When MgLiVO4 (Cmcm) at ambient pressure is measured, the volume is 10.80 Å³/atom (293 K, diffraction). Calculations on MgLiVO4 [Cmcm] (at 5 GPa) with DFT-PBEsol yield a volume of 10 Å³ per atom.